Calculated properties

formula	space group	case	functional	remark	result	experimental value
TiAgF6	P-1	+1% biaxial strain in the (001) plane	HSE	-	average volume per atom 15.9 Å^3/atom	unstrained TiAgF6 (P-1): volume = 14.10 Å³/atom (diffraction)
rhombohedral Al2MgSr	#160	-	optB86b-vdW	-	electronic DOS in a window of about ±0.2 eV centered on the Fermi energy 0.647 states/eV per atom; mean Fermi speed 4.699 10⁵ m/s	-
orthorhombic SnAu2Ba2	#71	+1.5% biaxial strain in the (100) plane	r²SCAN	-	lowest optical-branch frequency at the BZ center (negative for an imaginary mode) 51.21 cm-1	-
hexagonal CaBaOS	#186	-	LC-ωPBE	-	average volume per atom 25.8 Å^3/atom	-
tetragonal Pd7V	#139	+1% uniaxial strain along [110]	HSE	without LO-TO splitting	maximum zone-center phonon frequency (no LO-TO splitting) 238 cm-1	-
CrB-type scandium monosilicide	-	at 5 GPa	r2SCAN-L	-	electronic DOS in a window of about ±0.2 eV centered on the Fermi energy 0.497 states/eV per atom; mean Fermi speed 4.402 10⁵ m/s	-
rhombohedral ordered Cd0.5Hg0.25Zn0.25Se	#160	-	r²SCAN	-	lowest optical-branch frequency at the BZ center (negative for an imaginary mode) 20.90 cm-1; phonon thermal conductivity perpendicular to the c-axis at 300 K 1.773 W/m·K	-
trigonal ordered Rb0.5Na0.5ZnSb	#164	-	GGA-PBEsol	-	elastic constant C13 10.73 GPa; elastic constant C33 24.09 GPa; elastic constant C44 13.55 GPa; ν_H 0.212; longitudinal sound speed in the polycrystalline material 3.422 km/s; transverse elastic wave velocity in the polycrystal 2.070 km/s	-
orthorhombic Ru3CuNi2Pt2	#69	-1% biaxial strain in the (001) plane	r²SCAN	-	lowest optical-branch frequency at the BZ center (negative for an imaginary mode) 46.48 cm-1	-
trigonal ordered Sn0.25Si0.75	#164	-	PET-OMAD-S (machine-learned potential)	without LO-TO splitting	maximum zone-center phonon frequency (no LO-TO splitting) 456 cm-1	-
Rh2ZnAl	Fm-3m	+1% uniaxial strain along [001]	GGA-PBEsol	-	average volume per atom 13.1 Å^3/atom	-
monoclinic BiScO3	#9	-	r²SCAN	-	average volume per atom 13.8 Å^3/atom	BiScO3 (C2): volume = 13.73 Å³/atom (diffraction)
trigonal K6O2Te	#162	on the lattice of K6O2Se	r²SCAN	-	calculated direct band gap 1.311 eV	-
tetragonal silica	#122	-	PET-MAD-S 1.6 (machine-learned potential)	-	average volume per atom 14.9 Å^3/atom	SiO2 (P3221): volume = 12.55 Å³/atom (diffraction)
tetragonal W2HfTa3	#123	-	HSE	without LO-TO splitting	maximum zone-center phonon frequency (no LO-TO splitting) 191 cm-1	-
tetragonal TlAg2BSe4	#82	-	HSE	-	E_form -0.21 eV/atom	-
tetragonal ordered Mg0.5Cd0.5Sc4Zr	#139	+1.6% biaxial strain in the (110) plane	r2SCAN+D3(BJ)	-	average volume per atom 23.7 Å^3/atom	-
hexagonal NbHfAsP	#187	-	OFR2	doubtful: it includes the strain energy of another functional's geometry	E_form -1.02 eV/atom	-
orthorhombic BAl4SbAs4	#44	at 6 GPa	HSE	-	calculated direct band gap 1.740 eV	-
B2 iron monosilicide	-	-1% biaxial strain in the (111) plane	PET-MAD-S 1.6 (machine-learned potential)	-	lowest optical-branch frequency at the BZ center (negative for an imaginary mode) 338.2 cm-1	-
Mo2Al3	Fdd2	-	PBEsol+DMFT	-	calculated band gap E_g 0.00 eV	-
orthorhombic Cu2PtZr	#63	-	GGA-PBEsol	-	θ_D^el 236.3 K	-
monoclinic Cd6SeS3Te2	#5	-	SevenNet-l3i5+D3(BJ) (machine-learned potential)	-	B_0 51 GPa	-
orthorhombic BiCd2Ca2K4Sb3	#42	-	GGA-PBEsol	-	E_form -0.62 eV/atom	-
4H-Ge	P63/mmc	+3.6% biaxial strain in the (11-20) plane, other dimensions held	GFN1-xTB (tight binding)	without LO-TO splitting	maximum zone-center phonon frequency (no LO-TO splitting) 207 cm-1	unstrained Ge (diamond, Fd-3m): highest zone-centre phonon = 300.7 cm⁻¹ (single crystal, 298 K, Raman scattering)
MgZn2CdSTe3	Pm	-	GGA-PBEsol	-	average volume per atom 28.2 Å^3/atom	-
monoclinic ordered BaYAgSTe0.5Se1.5	#8	-	r²SCAN	-	longitudinal sound speed in the polycrystalline material 3.942 km/s; transverse elastic wave velocity in the polycrystal 2.252 km/s; θ_D^el 248.5 K	-
tetragonal AlGa3Ca	#107	at 2 GPa	MACE-MPA-0 (machine-learned potential)	-	average volume per atom 19.8 Å^3/atom	-
Cd2Mg5Te7	R3m	-	HSE	-	calculated band gap E_g 2.52 eV	-
Li2Zn3Al	R-3m	-	r²SCAN	-	average volume per atom 15.8 Å^3/atom	-
trigonal Al2In4P3As3	#156	at 4 GPa	LDA	-	average volume per atom 23.1 Å^3/atom	-
trigonal Cd2CaO3	#164	-	LAK	-	average volume per atom 13.8 Å^3/atom	-